Formula & Symmetry & Case & experiment & Functional & Remark & Result \\
\hline
Cd3Mg2Cu2As4 & P-3m1 & - & - & HSE03 & - & computed Eg 0.00 eV \\
C2H6Zn & P21/c & - & - & r2SCAN+SOC & - & computed Eg 4.72 eV \\
CaGeO3 wollastonite & P-1 & - & - & mBJ & - & computed minimum direct band gap 6.044 eV \\
Ag3In4 & C2/m & - & - & DFT-PBEsol & - & electronic DOS in a window of about ±0.2 eV centered on the Fermi energy 0.415 states/eV per atom \\
ZrTaSTe3 & P3m1 & -3% biaxial strain parallel to (0001) & - & optB88-vdW & - & cell volume per atom 25.9 A^3/atom \\
Cu2HgSiSeTe3 & Cm & Cm-ordered, unlike-pair fraction 50% & - & DFT (r2SCAN) & - & formation energy from the elements -0.11 eV atom⁻¹ \\
Pt7Pd & Fm-3m & - & - & GFN1-xTB (tight binding) & - & cell volume per atom 17.1 A^3/atom \\
Ta2Te9 & C2/c & - & - & PET-OMat-S (machine-learned potential) & doubtful: it includes the strain energy of another functional's geometry & formation energy from the elements -0.22 eV atom⁻¹ \\
Pb2FeTaO6 & P4/mmm & - & - & MS2 & not the ground state; doubtful & reflectance R at λ = 589 nm 26.24 %; n at 589 nm 3.096; Im(ñ) at 589 nm 0.107; n at 193 nm 2.001; Im(ñ) at 193 nm 1.909 \\
Sn3PbO8 & Pm & +1% biaxial strain parallel to (001) & - & DFT (r2SCAN) & - & longest Sn bond length in the first coordination shell 2.264 Å; ε⊥ (normal to the (001) plane) -1.305 % \\
YAP (YAlO3) & - & +1% biaxial strain parallel to (100) & YAlO3 (Pnma): a = 5.329, b = 7.37, c = 5.178 Å (single crystal, single-crystal X-ray diffraction, on the paper's own axes); unstrained YAlO3 (perovskite, Pnma): density = 5.35 g/cm³ (from unit-cell volume) & DFT (r2SCAN) & - & a-axis length 5.279 Å; lattice parameter b 7.450 Å; unit-cell parameter c 5.232 Å; crystal density 5.291 g cm⁻³; ⟨dNN⟩ 1.982 Å; minimum distance from O to its nearest neighbors 1.910 Å \\
Mg4Rh2PtAu & R-3m & -1% biaxial strain parallel to (0001) & - & DFT (r2SCAN) & - & computed Eg 0.00 eV \\
LaY2O4 & Cmcm & - & - & DFT-PBEsol & doubtful: the average over energy may be far from the value at the Fermi level itself, and can even change the other way & electronic DOS in a window of about ±0.4 eV centered on the Fermi energy 0.241 states/eV per atom \\
BBr3 & P63/m & under an applied pressure of 8 GPa & - & PBEsol+D3 & - & cell volume per atom 20.8 A^3/atom \\
CsRb2IrO4 & I-4m2 & - & - & DFT-PBEsol & - & computed Eg 0.00 eV \\
BeMg6Te7 & R3 & - & - & HSEsol & - & computed minimum direct band gap 3.255 eV \\
MnLa2C2 & I4/mmm & - & - & MACE-MPA-0 (machine-learned potential) & - & cell volume per atom 19.9 A^3/atom \\
Cs2PdO2 & Immm & - & - & LMBJ & - & hole effective mass mh* harmonically averaged over directions 1.733 m_0 \\
AgCuBi & I4/mmm & +2.4% strain applied along the [100] axis & - & hybrid DFT (HSE06) & - & electronic DOS in a window of about ±0.2 eV centered on the Fermi energy 0.395 states/eV per atom \\
Sr8CuN4 & R-3m & - & - & optPBE-vdW & - & computed Eg 0.00 eV \\
C3H12AlN & R3m & - & - & rVV10 & doubtful & hole effective mass mh* harmonically averaged over directions 3.079 m_0 \\
GeSi5 & P-3m1 & - & - & GFN1-xTB (tight binding) & - & cell volume per atom 22.3 A^3/atom \\
CsHgScCl6 & P312 & - & - & PET-OMat-S (machine-learned potential) & - & formation energy from the elements -1.79 eV atom⁻¹ \\
NaCu2AsSe4 & P-42m & on the lattice of AgCu2AsSe4 & - & hybrid DFT (HSE06) & - & computed Eg 0.00 eV \\